Simulation summary

With r2SCAN+rVV10+SOC, we obtain for a Ga atom occupying a Ge lattice site (5-fold site) in LaCoGe3 [No. 107] (1 of 15 replaced) a near-Fermi-level density of states (DOS, window half-width ≈ 0.4 eV) of 0.367 states/eV per atom.
With r2SCAN, we obtain for a neutral C vacancy (site 1 of 5) in Hf2Zr2MoC5 [R3m] (30-atom cell) a near-Fermi-level density of states (DOS, window half-width ≈ 0.4 eV) of 0.254 states/eV per atom.
Calculations on the neutral Au vacancy in Y3Au2Ag [No. 123] (supercell of 24 atoms) with v2-sregTM yield a near-Fermi-level density of states (DOS, window half-width ≈ 0.4 eV) of 0.812 states/eV per atom.
With r2SCAN+D3(BJ)+SOC, we obtain for a neutral Sc vacancy in YSc2Pt9 [P4/mmm] (24-atom cell) a near-Fermi-level density of states (DOS, window half-width ≈ 0.4 eV) of 0.757 states/eV per atom.
With LAK, we obtain for L12 Fe3Ge a near-Fermi-level density of states (DOS, window half-width ≈ 0.4 eV) of 0.404 states/eV per atom, a spin polarisation near the Fermi level of -13.47 % and a maximum spin magnetic moment on a single atom of 2.803 Bohr magnetons. As measured, Fe3Ge (Pm-3m) has an ordered moment of 2.2 μB (for Fe, magnetization and Mossbauer spectroscopy).
With r2SCAN, we obtain for TaNbRu4Co2 [No. 25] a near-Fermi-level density of states (DOS, window half-width ≈ 0.4 eV) of 1.040 states/eV per atom.
Calculations on a neutral In self-interstitial in La5InTe4 [No. 87] (supercell of 30 atoms) with PBEsol yield a near-Fermi-level density of states (DOS, window half-width ≈ 0.4 eV) of 0.589 states/eV per atom.
With OFR2, we obtain for CaMg8Y3 [No. 156] a near-Fermi-level density of states (DOS, window half-width ≈ 0.4 eV) of 0.939 states/eV per atom.
Calculations on a neutral Sn-on-As antisite (site 1 of 2) in Sn2AsTe [No. 164] (supercell of 36 atoms) with optB88-vdW yield a near-Fermi-level density of states (DOS, window half-width ≈ 0.4 eV) of 0.428 states/eV per atom.
Calculations on Hf4AlC3 [P63/mmc] with LDA (VWN) yield a near-Fermi-level density of states (DOS, window half-width ≈ 0.4 eV) of 0.222 states/eV per atom.
Calculations on a Hg atom occupying an Al lattice site in TiNb2Ru4Al [No. 166] (1 of 4 replaced) with r2SCAN yield a near-Fermi-level density of states (DOS, window half-width ≈ 0.4 eV) of 0.564 states/eV per atom.
With vdW-DF-cx, we obtain for a Pb atom occupying an Al lattice site (site 2 of 2) in La5InAl4 [No. 123] (1 of 16 replaced) a near-Fermi-level density of states (DOS, window half-width ≈ 0.4 eV) of 0.620 states/eV per atom.
With PBEsol, we obtain for an In atom occupying a Si lattice site (site 1 of 5) in VCo2NiSi5 [No. 156] (1 of 20 replaced) a near-Fermi-level density of states (DOS, window half-width ≈ 0.4 eV) of 0.342 states/eV per atom.
Calculations on a Pt atom occupying a Ti lattice site in 1T-titanium(IV) telluride [No. 164] (1 of 9 replaced) with rev-vdW-DF2 yield a near-Fermi-level density of states (DOS, window half-width ≈ 0.4 eV) of 0.547 states/eV per atom.
With PBEsol, we obtain for the neutral Ca vacancy in CaIr2SiGe [No. 129] (supercell of 30 atoms) a near-Fermi-level density of states (DOS, window half-width ≈ 0.4 eV) of 0.411 states/eV per atom.
With r2SCAN, we obtain for Ga substituting for Al in LaIrAl [P-62m] (16.7% Ga) a near-Fermi-level density of states (DOS, window half-width ≈ 0.4 eV) of 0.650 states/eV per atom.
With PBEsol, we obtain for a Pd atom occupying a Ru lattice site in V2Ru [No. 139] (1 of 9 replaced) a near-Fermi-level density of states (DOS, window half-width ≈ 0.4 eV) of 0.921 states/eV per atom.
With r2SCAN+SOC, we obtain for Sc2Te [No. 139] a near-Fermi-level density of states (DOS, window half-width ≈ 0.4 eV) of 0.854 states/eV per atom.
Calculations on Mg6Ga5Al [Immm] with r2SCAN yield a near-Fermi-level density of states (DOS, window half-width ≈ 0.4 eV) of 0.321 states/eV per atom.
With r2SCAN, we obtain for a neutral Al-on-Cu antisite in PtAgCuAl3 [Pmm2] (24-atom cell) a near-Fermi-level density of states (DOS, window half-width ≈ 0.4 eV) of 0.364 states/eV per atom.
Calculations on Zr5RuSb3 [P63/mcm] with HSE06 yield a near-Fermi-level density of states (DOS, window half-width ≈ 0.4 eV) of 0.622 states/eV per atom.
With PBEsol, we obtain for Li substituting for Ag in SrAg2Al5 [Immm] (1 in 8) a near-Fermi-level density of states (DOS, window half-width ≈ 0.4 eV) of 0.297 states/eV per atom.
Calculations on an Al atom occupying a Ga lattice site in Zr4ZnGa [No. 97] (1 of 4 replaced) with HSE06 yield a near-Fermi-level density of states (DOS, window half-width ≈ 0.4 eV) of 0.660 states/eV per atom.
With BLYP, we obtain for the neutral Ta vacancy in TaCo4Ag [No. 216] (supercell of 24 atoms) a near-Fermi-level density of states (DOS, window half-width ≈ 0.4 eV) of 1.329 states/eV per atom, a spin polarisation near the Fermi level of -54.18 %, a total spin magnetic moment of the cell of 17.34 Bohr magnetons and a maximum spin magnetic moment on a single atom of 1.221 Bohr magnetons.